DFT results

r²SCAN0 gives CsCl-type GdRh a unit-cell parameter a of 3.467 Å. In the lab, GdRh (Pm-3m) shows a = 3.443 Å (CsCl type).
optB88-vdW predicts that half-Heusler HfPtSn has a unit-cell parameter a of 6.373 Å. In the lab, it shows a = 6.31 Å (diffraction).
DFT-r2SCAN predicts that α-ThSi2-type LaSi2 has a formation energy per atom of -0.7 eV/atom. In experiments on LaSi2 (I41/amd), the formation enthalpy is -0.642 eV/atom (298 K).
rVV10 gives chalcopyrite AgGaSe2 a c33 of 59.2 GPa, a c44 of 17.4 GPa and a c66 of 23.5 GPa. Measurements on it find a C33 of 70.7 GPa (inelastic neutron scattering), a C44 of 21.2 GPa (inelastic neutron scattering) and a C66 of 24.7 GPa (inelastic neutron scattering).
r²SCAN+D3 gives C15 LuFe2 a magnetic moment per atom of 1.2 μB per atom. Measurements on LuFe2 (Fd-3m) find a saturation moment per atom of 0.95 μB (lower end of the range 2.85-3.00 quoted from two earlier measurements).
r²SCAN0 predicts that tetragonal CsAuCl3 perovskite in I4/mmm, No. 139 (cell and ions relaxed in r2SCAN+rVV10) has a computed minimum direct band gap of 1.66 eV.
optB88-vdW gives Be3Al2Si6O18 in P6/mcc, No. 192 a formation energy per atom of -3.0 eV/atom. Measurements on it find a formation enthalpy of -9007 kJ/mol (beryl, 298 K).
BEEF-vdW gives 2-MnP4 in P-1 a magnetic moment per atom of 0.0 μB per atom.